Computed values

Crystal; Space group; Case; Theory; Remark; Result; experimental value
SbRh3; Pm-3m; +2.4% biaxial strain in the (001) plane, other dimensions held; DFT-LDA; -; lowest optical phonon frequency at Γ (imaginary shown as negative) 101.4 cm⁻¹; -
W4Mo; Fmmm; +2.4% uniaxial strain along [010], other dimensions held; HSE; -; "electronic DOS in a window of about ±0.2 eV centered on the Fermi energy 0.349 states/eV per atom; strain energy per atom 13.52 meV per atom; uniaxial stress (tension positive) 11.36 GPa"; -
AgAu₂TeSe₃I; Cm, #8; +3% uniaxial strain along [001]; RS-DDH; -; calculated lowest direct bandgap 1.478 eV; -
HfTeH2; R3m; -; GGA-PBEsol; -; lowest optical phonon frequency at Γ (imaginary shown as negative) 138.5 cm⁻¹; -
GeInF₅; C2/c, #15; -; r²SCAN; -; mean distance d_avg of the 6 nearest atoms from the In site 2.088 Å; -
Sr3InO; Pm-3m; -; HSEsol; -; calculated energy band gap 0.00 eV; -
rock-salt magnesium sulphide; Fm-3m, #225; -; r²SCAN; without LO-TO splitting; highest Γ-point phonon frequency 239 cm⁻¹; highest zone-centre phonon = 240 cm⁻¹ (infrared spectroscopy)
Zr3Ti6CN2; C2/m; +2.4% biaxial strain in the (001) plane; AM05; -; "electronic DOS in a window of about ±0.4 eV centered on the Fermi energy 0.741 states/eV per atom; strain energy per atom 14.43 meV per atom; half-trace of the in-plane stress tensor (compression negative) 6.233 GPa"; -
trigonal dilithium hexafluorozirconate; -; -; RPA@r²SCAN; -; E_f -3.59 eV atom⁻¹; -
SnSi₁₃; R3m, #160; -; r²SCAN; -; "volumetric mass density 2.723 g cm⁻³; mean nearest-neighbour distance 2.367 Å; lattice parameter a 3.902 Å; c 67.13 Å; mean distance d_avg of the 4 nearest atoms from the Sn site 2.517 Å"; -
HfIr₂Ga; I4/mmm, #139; -2.4% biaxial strain in the (001) plane, other dimensions held; TM; -; "electronic DOS in a window of about ±0.2 eV centered on the Fermi energy 0.237 states/eV per atom; avg. Fermi velocity v_F 8.758 10⁵ m/s"; -
ilmenite-type LN; -; +2% biaxial strain in the (11-20) plane, other dimensions held; PBEsol+DMFT; -; "largest persistent d-electron local moment in the paramagnet 0.000 μ_B; maximum equal-time d-shell moment 1.365 μ_B"; -
K₂CdPbO₄; I-42m, #121; -; TASK; doubtful; hole effective mass (harmonic mean over directions) 2.958 mₑ; -
NbPdGa; Fmm2; -; rev-vdW-DF2; -; calculated energy band gap 0.00 eV; -
YAlO₂S; P4mm, #99; -; DFT-LDA; -; electron effective mass m* 0.47 mₑ; -
lithium triniobate (LiNb₃O₈); Cm, #8; -; GGA-PBEsol; -; bulk modulus 122 GPa; -
Co5Ga; Cmmm; -; PBEsol+DMFT; -; "largest persistent d-electron local moment in the paramagnet 0.636 μ_B; maximum equal-time d-shell moment 1.559 μ_B; mass enhancement m*/m 2.058"; -
B2 TiCo; Pm-3m, #221; +2.25% shear strain between [001] and [110]; DFT-LDA; doubtful; "strain energy per atom 1.156 meV per atom; shear stress component 1.364 GPa"; -
LaPtAs; I4₁md, #109; +3% biaxial strain in the (110) plane; HSE; -; lowest optical phonon frequency at Γ (imaginary shown as negative) 37.44 cm⁻¹; -
RbNaMgO₂; C2/c, #15; +3% biaxial strain in the (001) plane; GGA-PBEsol; without LO-TO splitting; highest Γ-point phonon frequency 526 cm⁻¹; -
In₃AsS₂; C2/m, #12; -; HSE; -; electronic DOS in a window of about ±0.4 eV centered on the Fermi energy 0.210 states/eV per atom; -
NaGaAs; C2/m, #12; at 6 GPa; PET-MAD-S 1.6 (machine-learned potential); -; cell volume per atom 20.3 Å^3/atom; -
Zr₂TiSi₆; C222, #21; -; vdW-DF2; -; electronic DOS in a window of about ±0.2 eV centered on the Fermi energy 0.503 states/eV per atom; -
PtNiSe4; P2/m; on the lattice of PtNiS4; r²SCAN+D3(BJ); without LO-TO splitting; highest Γ-point phonon frequency 304 cm⁻¹; -